Computed values

Rb₂CaMnBr₆ (space group R-3); r2SCAN+U+rVV10; mean atomic volume 32.3 Å^3/atom
NbPd₆Te (space group P4/mmm); r²SCAN; mean atomic volume 16.2 Å^3/atom
Cs₆IBr₅ (space group C2/m); r2SCAN+rVV10; mean atomic volume 48.6 Å^3/atom
Pd₃S (space group I-4); r²SCAN; mean atomic volume 15.0 Å^3/atom
ZnV2S4 (space group Ima2); r²SCAN; mean atomic volume 17.9 Å^3/atom
Cr₃Ga₄ (space group C2/m); r²SCAN; mean atomic volume 15.5 Å^3/atom [measured: volume = 14.53 Å³/atom (diffraction)]
MnCrS4 (space group P2/m); r2SCAN+rVV10; mean atomic volume 18.2 Å^3/atom
MgCr₃O₉ (space group Cc); r2SCAN+U; mean atomic volume 15.3 Å^3/atom
Bi₅Nb₃O₁₅ (space group Pnc2); r2SCAN+rVV10; mean atomic volume 14.1 Å^3/atom
TlRuCl6 (space group R-3m); r2SCAN+rVV10; mean atomic volume 25.3 Å^3/atom
Zn₁₂InAl₆ (space group R-3m); r²SCAN; mean atomic volume 17.0 Å^3/atom
Y6PtP2Se3 (space group C2/m); r²SCAN; mean atomic volume 23.8 Å^3/atom
ordered SrGa₁.₅Al₀.₅ (space group P-6m2); r²SCAN; mean atomic volume 26.2 Å^3/atom
Ba₂Mn₃O₈ (space group C2/m); r2SCAN+U; mean atomic volume 13.6 Å^3/atom
SrPdAuSn₂ (space group P4/nmm); r²SCAN; mean atomic volume 24.1 Å^3/atom
Y5RuSi2 (space group Pbam); r²SCAN; mean atomic volume 24.6 Å^3/atom
TlNpMoO₆ (space group P-31c); r²SCAN; mean atomic volume 17.5 Å^3/atom
Y₄InSi₃ (space group Pmm2); r²SCAN; mean atomic volume 23.4 Å^3/atom
ScMgPd₆ (space group P4/mmm); r²SCAN; mean atomic volume 15.5 Å^3/atom
MgIr4B3 (space group Pmmm); r²SCAN; mean atomic volume 11.8 Å^3/atom
Ba3Au2Sn3 (space group Cmcm); r²SCAN; mean atomic volume 33.7 Å^3/atom
CsRbGeO2Se (space group C2/m); r2SCAN+rVV10; mean atomic volume 26.3 Å^3/atom
Hg₃Sb₂Br₂ (space group P-1); r2SCAN+rVV10; mean atomic volume 33.6 Å^3/atom
SrPtSi₂ (space group Cmcm); r²SCAN; mean atomic volume 20.0 Å^3/atom